DFT results

Q: What does r²SCAN give for B2PSb (R3m)?
A: The θ$_{D}$ from elastic constants is 646.3 K.

Task: estimate the LDA result for C$_{14}$H$_{14}$N$_{4}$O$_{6}$ (P$\bar{1}$, No. 2) (pressure: 3 GPa).
Answer: calculated minimum direct band gap 1.973 eV

Q: What does r²SCAN give for Pt4NiCu5 (C2/m)?
A: The calculated VBM–CBM gap is 0.00 eV.

Task: estimate the MACE-MPA-0 (machine-learned potential) result for Cs1 Mg2 Sb2 Tl1 (P$\bar{3}$m1, No. 164).
Answer: G$_{VRH}$ 12.92 GPa, Young's modulus E in the Hill approximation 32.21 GPa, C$_{11}$ 46.16 GPa, C$_{12}$ 16.66 GPa, C$_{13}$ 10.91 GPa and C$_{33}$ 28.50 GPa

Task: estimate the LDA result for Ba1 F1 Ga1 Si1 (P4/nmm, No. 129).
Answer: ΔE$_{f}$ -1.80 eV atom⁻¹

Task: estimate the r²SCAN result for Cs1 Ge1 S5 Ta1 (P$\bar{1}$, No. 2) (pressure: 2 GPa) (remark: doubtful).
Answer: electron effective mass 0.45 m_e

Q: What does r²SCAN give for Ti2W3Ni (C2) (at 8 GPa)?
A: The density of states N(E) averaged over approximately E$_{F}$ ± 0.2 eV is 0.832 states/eV per atom.

Task: estimate the r²SCAN result for Cd2 Hg1 O3 (C2/m, No. 12).
Answer: mean atomic volume 13.6 Å³/atom

Task: estimate the r²SCAN result for SrIr2B2 (Fddd).
Answer: a-axis lattice constant 6.067 angstrom, b-axis lattice constant 9.436 angstrom, length of lattice vector c 10.74 angstrom, mass per unit volume 10.66 g/cc and average distance from each atom to its closest neighbor 2.304 angstrom
In experiments on it, a = 6.027 Å (axes reordered to a<b<c, on the paper's own axes).

Task: estimate the GGA-PBEsol result for 1T-NbS$_{2}$ (pressure: 2 GPa).
Answer: calculated VBM–CBM gap 0.00 eV
Experiment gives NbS2 (phase not stated) at ambient pressure a band gap of 0 eV (a metal, no gap).

Task: estimate the PET-OMat-S (machine-learned potential) result for Ga2 Ir2 Sn1 (P$\bar{3}$m1, No. 164).
Answer: mean atomic volume 17.9 Å³/atom

Q: What does AM05 give for Co1 Mn1 Sn1 (I4mm, No. 107)?
A: The density of states N(E) averaged over approximately E$_{F}$ ± 0.2 eV is 1.064 states/eV per atom, the mean Fermi speed is 2.592 10⁵ m/s, the spin polarization near the Fermi level is -51.75 % and the maximum atom-resolved spin moment is 3.054 Bohr magnetons.

Task: estimate the HSE06+D3(BJ) result for C₅H₅ClIAs (P2₁/m, #11).
Answer: calculated minimum direct band gap 3.270 eV and hole effective mass (harmonic mean over directions) 2.748 m_e

Task: estimate the LDA result for Ba2 Ga1 O6 W1 (Fm$\bar{3}$m, No. 225).
Answer: density of states N(E) averaged over approximately E$_{F}$ ± 0.2 eV 0.594 states/eV per atom

Task: estimate the r²SCAN result for TiTaGe (P4/nmm) (on the lattice of HfTaGe).
Answer: density of states N(E) averaged over approximately E$_{F}$ ± 0.2 eV 0.549 states/eV per atom

Q: What does r2SCAN+rVV10 give for Cs2TlCrF6 (Fm-3m)?
A: The mean atomic volume is 18.8 Å³/atom.

Task: estimate the r2SCAN+rVV10 result for O3 Pb1 Sn1 (C2/m, No. 12) (ε$_{biax}$ = +1.5% in the (001) plane, all other strains zero).
Answer: strain energy per atom 4.245 meV per atom and mean in-plane stress σ$_{∥}$ (positive = tensile) 3.184 GPa

Task: estimate the GGA-PBEsol result for Ge1 Mn1 Se4 (C2/m, No. 12).
Answer: net magnetic moment μ 0.45 μ_B/atom

Task: estimate the HSE result for Cd1 Ge1 Rb4 Sn1 Zn1 (Cm, No. 8).
Answer: ΔE$_{f}$ -0.15 eV atom⁻¹

Task: estimate the HSE result for Cd5 S2 Se2 Te1 (P1, No. 1) (Cm-ordered, unlike-pair fraction 58%).
Answer: density of states N(E) averaged over approximately E$_{F}$ ± 0.4 eV 0.058 states/eV per atom

Q: What does HSE06+D3 give for C1 O2 (P4$_{2}$/mnm, No. 136) (pressure: 2 GPa) (remark: doubtful: two programs disagree under rev-vdW-DF2)?
A: The length of lattice vector c is 4.613 angstrom.

Q: What does GGA-PBEsol give for Co2 Cu5 Ni5 (C2/m, No. 12) (ε$_{biax}$ = +1.5% in the (001) plane, all other strains zero) (remark: doubtful: the average over energy may be far from the value at the Fermi level itself, and can even change the other way)?
A: The density of states N(E) averaged over approximately E$_{F}$ ± 0.4 eV is 1.125 states/eV per atom.

Task: estimate the GFN1-xTB (tight binding) result for Al2 In3 P5 (R3m, No. 160).
Answer: mean atomic volume 24.4 Å³/atom

Q: What does GGA-PBEsol give for Cd4 S3 Te1 (Cmmm, No. 65)?
A: The density of states N(E) averaged over approximately E$_{F}$ ± 0.2 eV is 0.157 states/eV per atom.